DFT results

W₂Ta in P3̄m1, trigonal, on the lattice of W2Mo / PET-OMat-S (machine-learned potential) (remark: without LO-TO splitting) / highest zone-center phonon frequency: 199 cm-1
TiTa in Cmmm, orthorhombic, -0.5% biaxial strain in the (010) plane / DFT (PBE) / volume: 17.6 Å³/atom
GeSi2O6 in C2, +0.5% biaxial strain in the (100) plane / DFT (LDA) / mean electron effective mass: 0.55 m_e
GaAlO₃ in R3̄, rhombohedral, +2.4% biaxial strain in the (10-10) plane, other dimensions held / MACE-MPA-0 (machine-learned potential) / energy relative to the unstrained cell: 15.89 meV/atom / mean in-plane stress, positive in tension: 10.72 GPa
CuF2, sheet / DFT (PBEsol) / ionization energy: 7.53 eV
β-GaN / GFN1-xTB (tight binding) / bulk modulus: 97 GPa; vs lab value: GaN (wurtzite, P63mc): bulk modulus 187 GPa (bulk material, high-pressure X-ray diffraction)
ordered AgTa₀.₅Nb₀.₅O₃ in R3, rhombohedral / DFT (r2SCAN) (remark: doubtful: it includes the strain energy of another functional's geometry) / formation energy: -2.18 eV/atom
NaLaTiNbO₆ in F4̄3m, cubic / DFT (r2SCAN) / density of states within about 0.2 eV of the Fermi level: 0.207 states/eV per atom
ordered In₀.₂₅Al₀.₇₅P in R3m, rhombohedral, +1.5% biaxial strain in the (10-10) plane, other dimensions held / DFT (PBE) / hole mass (harmonic mean over directions): 0.337 m_e / energy relative to the unstrained cell: 5.509 meV/atom / mean in-plane stress, positive in tension: 2.601 GPa
ordered Ge₀.₄Si₀.₆ in R3m, rhombohedral, +1% biaxial strain in the (0001) plane / GFN1-xTB (tight binding) / volume: 23.1 Å³/atom
Bi₂Te₂S in R3̄m, rhombohedral, -0.8% biaxial strain in the (0001) plane / GW (G₀W₀@PBE) / calculated band gap: 0.41 eV; vs lab value: unstrained Bi2Te2S (R-3m): band gap 0.22 eV (polycrystal, from the Seebeck coefficient against temperature)
CrMn₃O₈ in C2/m, monoclinic, -0.8% uniaxial strain along [001] / DFT (PBE) / net magnetic moment: 0.09 μB/atom
ZrS₂, freestanding sheet, +1.5% uniaxial strain along a shortest lattice vector, other dimensions held / WC / calculated smallest direct gap: 1.537 eV
ordered Cd₀.₅Zn₀.₅S₀.₇₅Se₀.₂₅ in Pmm2, orthorhombic / PET-MAD-S 1.6+D3(BJ) (machine-learned potential) (remark: without LO-TO splitting) / highest zone-center phonon frequency: 318 cm-1
LuTiSO₆ in P312, trigonal / revPBE (remark: doubtful: it includes the strain energy of another functional's geometry) / formation energy: -1.91 eV/atom
antiperovskite Ca3SnO in Pm-3m / DFT (PBEsol) / volume: 21.9 Å³/atom; vs lab value: volume 22.59 Å³/atom (diffraction)